Computed values

With PET-OMat-S (machine-learned potential), we obtain for hcp Ru (P63/mmc) a lowest optical phonon at the zone centre (negative if imaginary) of 188.6 cm⁻¹.
Calculations on BaGa2As2 (P21/c) with PBEsol yield a volume of 25.3 Å³/atom. In experiments on it, the volume is 25.62 Å³/atom (200 K, diffraction).
Calculations on a sheet of ZrMo2S6 (on the lattice of ZrSn2S6) with PBEsol yield a density of states within about 0.2 eV of the Fermi level of 0.532 states/eV per atom.
Calculations on tetragonal Ag2AlCu2 (I4mm, No. 107) (-0.8% (001) biaxial strain) with PBEsol yield a volume of 14.1 Å³/atom.
With rigid-ion Morse (force field), we obtain for tetragonal GeO4Ti (P-421m, No. 113) (-1.5% (001) biaxial strain) an energy relative to the unstrained cell of 6.875 meV/atom and a mean in-plane stress, positive in tension of -7.531 GPa.
With r²SCAN, we obtain for orthorhombic CoHf3Hg2Y3 (Amm2, No. 38) (under uniaxial strain of -2.4% in the [010] direction, other dimensions fixed) a density of states within about 0.2 eV of the Fermi level of 1.174 states/eV per atom.
With EAM (force field), we obtain for MgCu2 (Fd-3m) (-2.25% biaxial strain in the (111) plane, other dimensions held) an energy relative to the unstrained cell of 12.75 meV/atom and a mean in-plane stress, positive in tension of -6.378 GPa.
With SevenNet-0 (machine-learned potential), we obtain for orthorhombic In4P3Sb (Amm2, No. 38) a lowest optical phonon at the zone centre (negative if imaginary) of 45.16 cm⁻¹.
Calculations on orthorhombic Br4CoCr (Cmmm, No. 65) with PBEsol (remark: doubtful) yield a density of states within about 0.2 eV of the Fermi level of 0.844 states/eV per atom.
With r²SCAN, we obtain for monoclinic LaO8ScTa2 (P2, No. 3) (remark: doubtful: it includes the strain energy of another functional's geometry) a formation energy of -3.48 eV/atom.
With HSE06@PBE, we obtain for a freestanding sheet of AsBrW a computed smallest direct gap of 1.466 eV.
With PBEsol, we obtain for triclinic AlO4Ta (P1, No. 1) (ordered Cm structure with 62% unlike-atom pairs) a computed band gap of 3.70 eV.
Calculations on monoclinic N4OSSi2Ti2 (Cm, No. 8) (-0.5% (001) biaxial strain) with PBE yield a volume of 13.3 Å³/atom.
Calculations on InTe (Pm-3m) with PBEsol yield a density of 7.422 g/cm³, a mean distance to the nearest neighbour of 3.278 Å, a lattice constant a of 3.785 Å and a shortest distance from In to another atom of 3.278 Å. In experiments on InTe (tetragonal, I4/mcm), the density is 6.29 g/cm³.
Calculations on Ga3N2Sb (P3m1) with r2SCAN+rVV10 (remark: doubtful: the k-mesh, or the interpolation on it, may be too coarse) yield a density of states within about 0.2 eV of the Fermi level of 0.172 states/eV per atom.
Calculations on a sheet of WMoTe4 with LAK yield an electron affinity of 3.42 eV.
Calculations on LiNaO (P4/nmm) (-1.6% biaxial strain in the (001) plane) with PBEsol yield a volume of 9.9 Å³/atom.
Calculations on hexagonal GeSb4Te7 (-1% (0001) biaxial strain) with rev-vdW-DF2 yield a lattice constant a of 4.261 Å, a lattice constant c of 23.91 Å, a density of 6.416 g/cm³, a mean distance to the nearest neighbour of 3.022 Å, a shortest distance from Ge to its first shell of neighbours of 2.990 Å and a longest distance from Ge to its first shell of neighbours of 2.990 Å. As measured, unstrained GeSb4Te7 (hexagonal layered 12-layer stack, P-3m1) has a = 4.24, c = 23.8 Å (powder X-ray diffraction). As measured, unstrained GeSb4Te7 (trigonal, P-3m1) has a density of 6.503 g/cm³ (calculated from lattice parameters).
Calculations on tetragonal HfO6Pb2Ti (P4/mmm, No. 123) with LDA yield a volume of 12.7 Å³/atom.
With HSE06@PBE, we obtain for antifluorite Cl6K2Pt a computed band gap of 3.20 eV.
With SevenNet-0 (machine-learned potential), we obtain for monoclinic Si3Sn2 (Cm, No. 8) (+1% (001) biaxial strain) an energy relative to the unstrained cell of 1.134 meV/atom and a mean in-plane stress, positive in tension of 0.697 GPa.
Calculations on hexagonal IrNiRu2 (P-6m2, No. 187) with PET-OMat-S (machine-learned potential) yield a bulk modulus of 276 GPa.
Calculations on trigonal MgN2Sn (P3m1, No. 156) with WC yield a volume of 14.4 Å³/atom.
With PBEsol, we obtain for orthorhombic FeNbO4 (F222, No. 22) a volume of 12.1 Å³/atom. In experiments on FeNbO4 (P2/c), the volume is 10.82 Å³/atom (diffraction).